{"compound": "ordered Sc0.5In0.5N", "space_group": "#166", "system": "-2% biaxial strain in the (0001) plane ({111} of the parent cubic lattice)", "method": "r2SCAN+rVV10", "calculated maximum bandgap in the neighbourhood of the Fermi energy [eV]": 2.119, "calculated HOMO-LUMO energy gap ΔEHL [eV]": 2.119}
{"compound": "As2Sb2SeTe5", "space_group": "#8", "method": "HSE06@PBE", "calculated maximum bandgap in the neighbourhood of the Fermi energy [eV]": 0.583, "calculated HOMO-LUMO energy gap ΔEHL [eV]": 0.583}
{"compound": "ZnSiN2", "space_group": "#160", "system": "neutral hydrogen interstitial, 28-atom simulation cell", "method": "PBE+D3(BJ)", "calculated maximum bandgap in the neighbourhood of the Fermi energy [eV]": 0.867, "calculated HOMO-LUMO energy gap ΔEHL [eV]": 0.000}
{"compound": "wolframite InTaO4", "space_group": "P2/c", "system": "neutral O vacancy (next to 1 Ta), 24-atom cell", "method": "HSE06@PBE", "calculated maximum bandgap in the neighbourhood of the Fermi energy [eV]": 2.992, "calculated HOMO-LUMO energy gap ΔEHL [eV]": 2.992}
{"compound": "ordered Ge0.5Si0.5O2", "space_group": "#47", "system": "neutral silicon vacancy (site 1 of 2), 36-atom simulation cell", "method": "GGA-PBEsol", "remark": "doubtful: the moment doesn't fit the electron count, so bands are partly filled on this k-mesh", "calculated maximum bandgap in the neighbourhood of the Fermi energy [eV]": 2.877, "calculated HOMO-LUMO energy gap ΔEHL [eV]": 0.000}
{"compound": "Al2BAs3", "space_group": "#156", "system": "phosphorus-on-arsenic substitution (next to 1 B), site fraction 1/12", "method": "PBE0@PBE", "calculated maximum bandgap in the neighbourhood of the Fermi energy [eV]": 1.982, "calculated HOMO-LUMO energy gap ΔEHL [eV]": 1.982}
{"compound": "Hf3TiO8", "space_group": "Fmm2", "system": "Ta substituting for Hf (8-fold site), 1 in 6", "method": "PW91", "calculated maximum bandgap in the neighbourhood of the Fermi energy [eV]": 3.073, "calculated HOMO-LUMO energy gap ΔEHL [eV]": 0.000}
{"compound": "α-Si3N4", "space_group": "P31c", "system": "S substituting for N (site 4 of 4), 1 in 16", "method": "GGA-PBE", "remark": "doubtful: the moment doesn't fit the electron count, so bands are partly filled on this k-mesh", "calculated maximum bandgap in the neighbourhood of the Fermi energy [eV]": 4.044, "calculated HOMO-LUMO energy gap ΔEHL [eV]": 0.000, "lab value": "undoped Si3N4 (P31c): optical gap = 5.6 eV (powder, diffuse reflectance edge)"}